When Ba1 Si2 in P4_332 ((001)-plane biaxial strain: +2.4%) is calculated with PET-OMat-S (machine-learned potential), the V/N is 26.5 Å³ per atom. As measured, unstrained Ba1 Si2 (P-3m1) has a volume of 25.20 Å³/atom (diffraction).